Computed values

formula & symmetry & system & functional & remark & result & experiment \\
\hline
BiSbTe₃ & - & Se_Te defect (next to 2 Bi and 1 Sb) in a sheet, substitution level 1/12 & SCAN & doubtful & CBM depth below vacuum 4.61 eV & - \\
Cu₂SO₄ (copper(I) sulfate) & Fddd & two-dimensional structure, 2L & r2SCAN+D4 & - & directionally averaged hole effective mass (harmonic mean) 2.191 m_0 & - \\
Pd2Ga & Pnma & (010) surface, 6.2 Å film & PBE & - & specific surface energy 1.33 J m-2 & - \\
TaMoSe₄ & P-6m2 & As_Se defect (next to 3 Mo), substitution level 1/16 & PBE & doubtful & density of electronic states g(E) within roughly 0.4 eV on either side of the Fermi level 0.486 states/eV per atom & - \\
Sn₄Se₃STe₄ & - & two-dimensional structure & PBE & - & density of electronic states g(E) within roughly 0.4 eV on either side of the Fermi level 0.275 states/eV per atom; ΔE_mix vs. isostructural 2D SnSeTe and 2D SnSTe 1.786 meV/atom & - \\
NaO₂ (sodium superoxide) & - & slab model of the (010) surface, thickness ~8 Å, N replacing the outermost O atoms & PBEsol & - & average nearest-neighbor distance 1.607 angstrom; geometric thickness (center to center of the outermost atoms) 6.555 angstrom; separation between a replacement atom and the closest atom in the rest of the thin film 1.227 angstrom & - \\
tetragonal SiS2 & I-42d & - & PET-OMat-S (machine-learned potential) & - & V/N 23.3 Å³/atom & volume = 21.34 Å³/atom (diffraction) \\
LiF & Fm-3m & - & PBEsol & - & average ε_∞ 2.088; n_avg (long-wavelength limit, mean over directions) 1.445; extraordinary minus ordinary refractive index 0.000 & electronic permittivity = 1.9 (cubic), refractive index = 1.394 \\